Simulation summary

LDA run on InBBi2 (#160) finished: E_form = 0.58 eV per atom
PBEsol run on YRu3Si2 (#191), -0.5% (11-20) biaxial strain finished: cell length a = 5.476 angstrom, lattice constant c = 3.595 angstrom, crystallographic density D_x = 7.934 g/cm^3, average nearest-neighbor distance = 2.521 angstrom, minimum first-shell distance around Y = 3.150 angstrom, maximum distance from Y to its first-shell neighbors = 3.595 angstrom
PBEsol run on InTe, sheet (remark: without LO-TO splitting) finished: highest-frequency Γ mode without LO–TO splitting = 204 cm^-1
r²SCAN run on stannite Cu2HgGeS4 finished: cell length a = 5.509 angstrom, lattice constant c = 10.49 angstrom, crystallographic density D_x = 5.512 g/cm^3, average nearest-neighbor distance = 2.304 angstrom, minimum first-shell distance around Ge = 2.253 angstrom, maximum distance from Ge to its first-shell neighbors = 2.253 angstrom; vs expt.: a = 5.487, c = 10.543 Å (stannite, 300 K), density = 5.5339 g/cm³ (tetragonal, low-temperature modification, X-ray density)
PBEsol run on Li3Co2AuO6 (C2/m) finished: V/N = 9.3 Å³ per atom
WC run on MgZn7O8 (#6), -1.5% uniaxial deformation along [001] finished: electron band mass = 0.17 m0
r²SCAN run on GaAlPSb (P3m1) finished: polycrystalline shear modulus in the Voigt-Reuss-Hill approximation = 41.76 GPa, VRH-averaged elastic modulus E = 104.2 GPa, second-order elastic constant C11 = 131.1 GPa, second-order elastic constant C12 = 44.09 GPa, second-order elastic constant C13 = 28.44 GPa
PBE run on MgCdSTe (#156), +3% (0001) biaxial strain finished: cell length a = 4.515 angstrom, lattice constant c = 6.954 angstrom, crystallographic density D_x = 4.010 g/cm^3, average nearest-neighbor distance = 2.596 angstrom, minimum first-shell distance around S = 2.452 angstrom, maximum distance from S to its first-shell neighbors = 2.689 angstrom
rigid-ion Morse (force field) run on TiSi2O6 (C222), +2% biaxial strain in the (001) plane finished: V/N = 15.7 Å³ per atom
PW91 run on rock-salt RbI (Fm-3m) finished: V/N = 52.2 Å³ per atom; vs expt.: volume = 49.47 Å³/atom (diffraction)
MACE-MPA-0 (machine-learned potential) run on Pt4In5Ga3 (#215) finished: V/N = 21.2 Å³ per atom
LDA run on TaWCN (#31) finished: E_form = -0.83 eV per atom
PBEsol run on W5Ni (#65), at 7.5 gigapascals finished: cell length a = 3.199 angstrom, lattice parameter b = 12.77 angstrom, lattice constant c = 4.293 angstrom, crystallographic density D_x = 18.52 g/cm^3, average nearest-neighbor distance = 2.622 angstrom
LDA run on tin monosulfide, 2D form, uniaxial strain of +3.2% parallel to the shortest primitive vector (remark: doubtful: the k-points may have missed a band edge, or a crossing of bands) finished: electron affinity (EA) = 3.60 eV
PBEsol run on Cs2AuPI6 (#123) (remark: doubtful: the k-mesh, or the interpolation on it, may be too coarse) finished: DOS near E_F (about ±0.2 eV) = 0.183 states/eV per atom
CHGNet 0.3.0 (machine-learned potential) run on Ca2TiMoO6 (P4/mmm) (remark: without LO-TO splitting) finished: highest-frequency Γ mode without LO–TO splitting = 683 cm^-1
PBE run on InCu7O4 (#12), +0.5% uniaxial deformation along [001] finished: hole effective mass (harmonic mean over directions) = 1.486 m0, energy difference ΔE with respect to the unstrained lattice = 0.024 meV atom⁻¹, uniaxial normal stress (compression negative) = 0.103 GPa
PBE run on Ga2Al2SbAs3 (Cm), +0.75% biaxial strain in the (010) plane finished: cell length a = 13.84 angstrom, lattice parameter b = 4.126 angstrom, lattice constant c = 7.227 angstrom, crystallographic density D_x = 4.412 g/cm^3, average nearest-neighbor distance = 2.519 angstrom, minimum first-shell distance around Ga = 2.481 angstrom
PBE run on La2ScAlO6 (#123), in the La2FeAlO6 lattice finished: average nearest-neighbor distance = 2.025 angstrom, avg. NN distance at the Sc site (6 neighbors) = 1.970 angstrom
r2SCAN+SOC run on In5AlSb6 (Cm), +1.5% uniaxial strain along [010] finished: V/N = 34.5 Å³ per atom
PBE run on Cr4Nb2Si5 (#72) finished: magnetization M = 0.06 μB/atom
LDA run on GaAl5As6 (Cm), +2% uniaxial strain along [100] finished: theoretical band gap = 0.98 eV
PBEsol run on ScZnAlO4 (R3m), -2% biaxial strain in the (0001) plane finished: V/N = 10.5 Å³ per atom
GFN1-xTB (tight binding) run on In2Ga2AlN5 (#44), -1% (001) biaxial strain finished: energy difference ΔE with respect to the unstrained lattice = 1.070 meV atom⁻¹, avg. in-plane stress (+ = tension) = -1.206 GPa